Computed values

We ran HISS on Ca4CoMg2Rh3 [C2, monoclinic] (remark: doubtful) and found that its atomic volume is 22.1 Å³/atom.
When Au4La5Ni4Y [P-1, triclinic] is calculated with r²SCAN, the atomic volume is 23.4 Å³/atom.
We ran PET-OMat-S+D3(BJ) (machine-learned potential) on orthorhombic silicon diarsenide and found that its atomic volume is 21.9 Å³/atom. Experiment gives SiAs2 (Pa-3) a volume of 18.21 Å³/atom (diffraction).
We ran GGA-PBEsol on Nb2Si2W [P4/mbm, tetragonal] and found that its atomic volume is 15.1 Å³/atom.
When AgAs2K2LiRb2 [P-1, triclinic] is calculated with GGA-PBEsol, the atomic volume is 30.7 Å³/atom.
When C2CrMo2 [C2/m, monoclinic] is calculated with HSE06, the atomic volume is 11.0 Å³/atom.
When TiNi3Al6 [Amm2] is calculated with GGA-PBEsol, the atomic volume is 13.5 Å³/atom.
When La3Rh2CuIn3 [P-62m] is calculated with GGA-PBEsol, the atomic volume is 22.3 Å³/atom.